Calculated properties

crystal	symmetry	case	observed	functional	remark	result
Ba4Zn2SbAsBi2	Cm	-	-	PET-OMAD-S (machine-learned potential)	-	bulk modulus B_0 27 GPa
monoclinic NaTlZnS2	No. 12	-	-	PET-OMAD-S+D3(BJ) (machine-learned potential)	-	volume per atom 21.7 Å^3/atom
MgCu2Cd	Fm-3m	-	-	DFT-PBEsol	-	bulk modulus B_0 94 GPa
YPdZnSi2	I-4m2	-	-	DFT-HSE06	-	calculated VBM–CBM gap 0.00 eV
monoclinic AgBO2	No. 15	-	-	rev-vdW-DF2	-	bulk modulus B_0 82 GPa
rhombohedral Lu3MoO6	No. 148	-	-	DFT-r2SCAN	doubtful: the run may have ended in a false, metastable or unconverged electronic or spin state	maximum local spin moment 1.189 Bohr magnetons
trigonal HfTiO	No. 156	on the lattice of HfZrO	-	MACE-MPA-0 (machine-learned potential)	without LO-TO splitting	highest optical phonon frequency at Γ 247 cm^-1
2H-TaS2	No. 194	-1.5% uniaxial strain along [1-100]	-	HSE06+D3(BJ)	-	calculated VBM–CBM gap 0.00 eV
orthorhombic ScVO4	No. 63	-	ScVO4 (I41/amd): optical gap = 3.49 eV (77 K, lowest band of the luminescence excitation spectrum)	DFT-HSE06	-	calculated VBM–CBM gap 4.56 eV
monoclinic V2Al3	No. 12	-1% uniaxial strain along [001]	-	DFT-HSE06	without LO-TO splitting	highest optical phonon frequency at Γ 384 cm^-1
Ru2Cu2Zn3Cd	Fmmm	-	-	WC	-	calculated VBM–CBM gap 0.00 eV
tetragonal CdIn2O4	No. 111	-	-	DFT-HSE06	-	lowest ω_opt(Γ) (< 0 if imaginary) 81.17 cm^-1
orthorhombic Hf2TiN3	No. 71	-	-	PET-OMAD-S (machine-learned potential)	-	lowest ω_opt(Γ) (< 0 if imaginary) 135.7 cm^-1
MgZn2Se3	P31m	-	-	evGW@r2SCAN	-	calculated E_g^dir 3.428 eV
orthorhombic B4P2AsSb	No. 25	at 20 GPa	-	DFT-PBEsol	-	lowest ω_opt(Γ) (< 0 if imaginary) 131.6 cm^-1; lattice thermal conductivity (κ_xx + κ_yy + κ_zz)/3 at room temperature 269.8 W m-1 K-1; mean phonon thermal conductivity κ_ph at room temperature, excluding phonon-isotope scattering 325.2 W m-1 K-1
hexagonal NbTe2	No. 194	-	-	optB86b-vdW	doubtful: it includes the strain energy of another functional's geometry	ΔE_f -0.44 eV/atom
Pb2MgSnS4	P2/m	-	-	DFT-HSE06	-	ΔE_f -0.71 eV/atom
monoclinic SiO2	No. 14	+0.75% biaxial strain in the (100) plane	-	DFT-PBEsol	-	total energy per atom referenced to zero strain -1.423 meV atom⁻¹; avg. in-plane stress (+ = tension) 0.381 GPa
tetragonal Ba3PdO4	No. 139	-	-	DFT-PBEsol	-	ΔE_f -2.13 eV/atom
tetragonal LaRhP	No. 109	-	-	MS-B86bl	-	ΔE_f -1.26 eV/atom
tetragonal Ti2Cu3Ga	No. 123	on the lattice of Ti2Ru3Ga	-	DFT (LDA)	-	net magnetic moment μ 0.00 μ_B/atom
hexagonal YCo3B2	No. 191	-	-	DFT (LDA)	without LO-TO splitting	highest optical phonon frequency at Γ 641 cm^-1
stannite Cu2CdGeSe4	No. 121	-	-	DFT-PBEsol	-	Hill shear modulus 23.81 GPa; Hill Young's modulus E_H 63.75 GPa; C11 86.71 GPa; C12 58.10 GPa; C13 55.60 GPa; C33 81.12 GPa
tetragonal MgAu2SiTe4	No. 121	-	-	DFT-PBEsol	-	bulk modulus B_0 52 GPa